DFT results

formula & symmetry & case & expt. & theory & remark & result \\
\hline
Ca3Si4 & P63/m & (11-21) surface & - & DFT-r2SCAN & may be polar & surface energy per unit area 0.95 J/m² \\
PbMn2O6 & P-31m & - & - & r2SCAN+U & - & crystal density 7.11 g/cm³; formation energy with respect to competing phases -30 meV/atom \\
ZrSeS & P3m1 & - & - & r2SCAN+rVV10 & - & cell volume per atom 24.2 Å³/atom \\
ZnTi$_6$N$_4$ & P6$_3$/mmc & double counting: following, bands: r2scan, kelvin: 600 & - & r2SCAN+DMFT at 600 K, paramagnetic & - & PM-state E$_{gap}$ (DMFT) 0.0 eV; ratio of the DMFT effective mass to the band mass 1.18; γ per formula unit (DMFT) 16.6 mJ/(mol K²); long-time local moment from DMFT 0.12 Bohr magnetons; DMFT instantaneous local magnetic moment 1.526 Bohr magnetons \\
K$_2$AlH$_4$F & P4/mmm & - & - & DFT-r2SCAN & - & crystal density 1.67 g/cm³; formation energy with respect to competing phases 38 meV/atom; E$_{coh}$ per atom 2.86 eV per atom \\
ScNiP & Pnma & - & - & DFT-r2SCAN & - & net magnetization 0.00 Bohr magnetons per atom \\
CaY$_2$O$_4$ & Fd$\bar{3}$m & (100) face & - & DFT-r2SCAN & - & surface energy per unit area 1.08 J/m² \\
Mn2PdB & Cmcm & - & - & DFT-r2SCAN & - & cell volume per atom 11.9 Å³/atom \\
Al2GeO5 & Pnnm & - & - & DFT-HSE06 & - & theoretical band gap 5.70 eV \\
Heusler Co2FeSn & Fm-3m & - & Co2FeSn (Fm-3m): saturation moment per atom 1.295 μB (film, 5 K, magnetometry) & DFT-r2SCAN & - & net magnetization 1.50 Bohr magnetons per atom \\
Th$_2$RuSi$_3$ & Imm2 & (112) face & - & DFT-r2SCAN & - & surface energy per unit area 1.26 J/m² \\
cubic Laves phase ThRu$_2$ & - & (111) face & - & DFT-r2SCAN & - & surface energy per unit area 1.83 J/m² \\